cubic AlNaFr2F6 in Fm-3m, no. 225
functional: DFT-HSE06
density: 5.887 g/cm³
mean distance to the nearest neighbour: 2.174 Å
lattice constant a: 8.829 Å
mean distance from the Al site to its 6 nearest neighbours: 1.841 Å

gamma-CuTi-type AgTi
functional: HISS
density of states within about 0.2 eV of the Fermi level: 0.291 states/eV per atom
mean Fermi velocity: 4.511 10⁵ m/s

PbPtS3Te in P3m1
functional: LDA (VWN)
calculated band gap: 0.00 eV

C49 HfSi2 in Cmcm, no. 63
functional: HSEsol
volume: 15.9 Å³ per atom
lab value: volume 16.23 Å³/atom (diffraction)

rhombohedral Zn2SeTe in R-3m, no. 166
functional: DFT-r2SCAN
density: 6.640 g/cm³
mean distance to the nearest neighbour: 2.729 Å
lattice constant a: 3.882 Å
lattice constant c: 38.79 Å
mean distance from the Zn site to its 6 nearest neighbours: 2.765 Å

rhombohedral MgGeTe2 in R-3m, no. 166
functional: optB88-vdW
shear modulus (Hill average): 31.61 GPa
Young's modulus (Hill average): 78.47 GPa
elastic constant C11: 88.39 GPa
elastic constant C12: 24.08 GPa
elastic constant C13: 36.63 GPa

trigonal VTaN in P31m, no. 157
functional: DFT-r2SCAN
resistivity from phonons at 300 K (in the basal plane): 46.39 μΩ cm
resistivity from phonons at 300 K (along c): 30.11 μΩ cm
electron-phonon coupling constant λ: 0.388
electrons' mean free path at 300 K: 4.656 nm

Rb4ClBr3 in Pm-3m
functional: DFT-HSE06
volume: 41.1 Å³ per atom

rhombohedral Al2In2P3As in R3m, no. 160, biaxially strained by +3% in the (0001) plane
functional: PET-OMAD-S (machine-learned potential)
remark: without LO-TO splitting
highest zone-center phonon: 423 cm⁻¹

hexagonal ZnMgO2 in P-6m2, no. 187, biaxially strained by +2% in the (10-10) plane
functional: PET-OMat-S+D3(BJ) (machine-learned potential)
energy relative to the unstrained cell: 4.500 meV/atom
mean in-plane stress, positive in tension: 3.142 GPa

Na3Ti2CoO6 in C2/m
functional: SevenNet-0 (machine-learned potential)
bulk modulus: 100 GPa

ZrRhPdAu in Pmmm, +1.6% uniaxial strain along [010]
functional: PET-MAD-S 1.6 (machine-learned potential)
lowest optical phonon at the zone centre (negative if imaginary): 110.4 cm⁻¹

tetragonal Ga2CdTe4 in P-42m, no. 111
functional: RS-DDH
calculated band gap: 1.31 eV

tetragonal Mo5Nb2V in I4/mmm, no. 139
functional: DFT-HSE06
volume: 15.6 Å³ per atom

tetragonal Ag2Zr3Hf in P4mm, no. 99
functional: r2SCAN+SOC
volume: 21.1 Å³ per atom

tetragonal GaCuKBO4 in I-4, no. 82
functional: MACE-MPA-0 (machine-learned potential)
volume: 11.2 Å³ per atom